First-principles data

compound & space group & system & lab value & method & remark & result \\
\hline
rhombohedral Hf₂TiN₂ & R-3m & - & - & r²SCAN & - & lowest optical phonon frequency at Γ (imaginary shown as negative) 87.53 cm-1 \\
tetragonal BaZrCu & P4/nmm & - & - & r²SCAN & - & density of states within about 0.2 eV of the Fermi energy 1.118 states/eV per atom; ħω_p (directional average) 3.177 eV; basal-plane Drude plasma energy ħω_p 3.530 eV; direction-averaged ρλ 14.28 10⁻¹⁶ Ω m²; ab-plane ρ × λ 11.42 10⁻¹⁶ Ω m²; c-axis resistivity–mean free path product 28.54 10⁻¹⁶ Ω m² \\
hexagonal Ca₂SrCl₆ & P-62m & - & - & vdW-DF2 & doubtful & harmonic mean of the directional hole effective masses 1.177 m0 \\
orthorhombic InAl₃PSb₃ & Pmm2 & - & - & HSE & - & lowest optical phonon frequency at Γ (imaginary shown as negative) 45.81 cm-1 \\
tetragonal Zr₃Ni₂Ga & P4/mmm & - & - & HISS & - & volume per atom 17 Å³ per atom \\
tetragonal AgBiOSe & P4/nmm & - & - & GGA-PBEsol & - & electron effective mass m* 0.15 m0 \\
cubic Rh₃Pt & Pm-3m & - & - & r²SCAN & - & ΔE_f 0.0 eV atom⁻¹ \\
cubic AgInC₄N₄ & P-43m & - & - & mBJ & doubtful: the run may have ended in a false, metastable or unconverged electronic or spin state & calculated direct band gap 4.553 eV \\
hexagonal YRu & P6₃/mmc & - & - & optB88-vdW & - & volume per atom 23 Å³ per atom \\
tetragonal Cd₄SSeTe₂ & P-42m & - & - & GLLB-SC & - & harmonic mean of the directional hole effective masses 0.229 m0 \\
triclinic As₃PO₄F₄ & P1 & - & - & optB86b-vdW & - & calculated VBM–CBM gap 3.6 eV \\
Lu3ScC2F4 & Cm & - & - & r2SCAN+D3(BJ) & doubtful & average high-frequency dielectric constant 5.880; direction-averaged n(0) 2.425 \\
trigonal YInN₂ & P3m1 & - & - & PBE0 & - & calculated VBM–CBM gap 2.2 eV \\
trigonal GaInAsBi & P3m1 & lattice fixed to that of GaInAsSb & - & r²SCAN & - & average nearest-neighbor distance ⟨d_NN⟩ 2.597 angstrom; avg. NN distance at the Bi site (4 neighbors) 2.730 angstrom \\
cubic CaGa₂O₄ & Fd-3m & - & - & LDA & - & elastic stiffness coefficient c44 77.16 GPa; isotropic Poisson ratio (VRH) 0.386 \\
La2S3 & R-3 & - & La2S3 (Pnma): volume 25.78 Å³/atom (diffraction) & HSE & - & volume per atom 31 Å³ per atom \\